DFT results

When RuTiS4 (Cmmm) (at 10 GPa) is calculated with PBEsol, the longest distance from Ru to its first shell of neighbours is 2.281 Å and the change in volume is -6.976 %. When ordered Ge0.75Sn0.25 (P2/m, No. 10) is calculated with r2SCAN, the density of states within about 0.2 eV of the Fermi level is 0.045 states/eV per atom. When Sc2GaAlO6 (P-6m2) (-3.6% biaxial strain in the (0001) plane, other dimensions held) is calculated with PBEsol, the calculated band gap is 3.64 eV. When Cd5HgZn2Se8 (P3m1, No. 156) (uniaxially strained by +1% along [0001]) is calculated with PBE, the volume is 28.5 Å³ per atom. When Li6ZnO4 (P42/nmc, No. 137) (+0.5% (001) biaxial strain) is calculated with LDA (VWN), the calculated band gap is 3.51 eV. We ran PBEsol on ordered Hf0.25Zr0.75O2 (I-42m, No. 121) (at 6 GPa) and found that its electron effective mass is 0.76 electron masses. We ran MACE-MPA-0 (machine-learned potential) on Ni2P (P-62m) and found that its volume is 11.1 Å³ per atom. In experiments on it, the volume is 11.17 Å³/atom (diffraction). When InGaBSb3 (Cm, No. 8) is calculated with MACE-MPA-0 (machine-learned potential) (remark: without LO-TO splitting), the highest zone-center phonon is 429 cm⁻¹. We ran PBEsol on delafossite CuInO2 (R-3m, No. 166) (-1% (10-10) biaxial strain) (remark: without LO-TO splitting) and found that its highest zone-center phonon is 673 cm⁻¹. Experiment gives unstrained CuInO2 (3-layer polytype, R-3m) a highest zone-centre phonon of 678 cm⁻¹ (powder, Raman). When NaCuAs (P63/mmc) is calculated with PET-MAD-S 1.6 (machine-learned potential), the formation energy is -0.31 eV per atom. When Nb8As3P5 (Cm) (+2% biaxial strain in the (001) plane) is calculated with PET-OMat-S (machine-learned potential), the volume is 17.2 Å³ per atom. When SnPb2Si3Ge6 (P31m, No. 157) ((0001) plane strained biaxially by -2.4%, remaining dimensions unchanged) is calculated with PBEsol, the lowest optical phonon at the zone centre (negative if imaginary) is 31.44 cm⁻¹. When LaFeS3 (R3m, No. 160) is calculated with LAK, the magnetic moment is 0.00 μB per atom. We ran PBE+U on KFeZn3F9 (P-6c2) and found that its formation energy is -2.62 eV per atom. We ran MACE-MPA-0 (machine-learned potential) on a sheet of GeS (-1% biaxial strain in its plane) and found that its energy relative to the unstrained cell is 1.312 meV/atom and its mean in-plane stress, positive in tension is -0.545 N/m. We ran r2SCAN on a 2D form of Sb2STe2 (-2.4% equibiaxial in-plane strain) and found that its electron affinity is 4.00 eV. We ran SevenNet-l3i5 (machine-learned potential) on TiSe (P63/mmc) (+2.4% biaxial strain in the (0001) plane) and found that its energy relative to the unstrained cell is 8.024 meV/atom and its mean in-plane stress, positive in tension is 2.747 GPa. When SnSSe (P63mc) (+0.75% biaxial strain in the (0001) plane) is calculated with GW (G0W0@PBE), the calculated band gap is 1.18 eV. In the lab, SnSSe (alloy, P-3m1) shows a band gap of 1.59 eV (nanostructure, diffuse reflectance). When NbPtS2Se2 (P3m1, No. 156) is calculated with rev-vdW-DF2, the lowest optical phonon at the zone centre (negative if imaginary) is 31.59 cm⁻¹. When L10 CuNi (P4/mmm, No. 123) (uniaxially strained by +3% along [100]) is calculated with PET-MAD-S 1.6 (machine-learned potential), the volume is 10.9 Å³ per atom. We ran PET-MAD-S 1.6 (machine-learned potential) on AlInGa2Sb4 (P-4m2) (-1.5% biaxial strain in the (100) plane, other dimensions held) and found that its energy relative to the unstrained cell is 5.060 meV/atom and its mean in-plane stress, positive in tension is -1.821 GPa. When Cs4RhCuC4 (P-3m1, No. 164) (+1.5% (11-20) biaxial strain) is calculated with PBEsol, the energy relative to the unstrained cell is 4.980 meV/atom and the mean in-plane stress, positive in tension is 1.889 GPa. We ran LDA on Li6In5Al (P3m1) (at 10 GPa) and found that its calculated band gap is 0.00 eV. We ran PBEsol on Hf2CSi (Imm2, No. 44) and found that its formation energy is -0.37 eV per atom.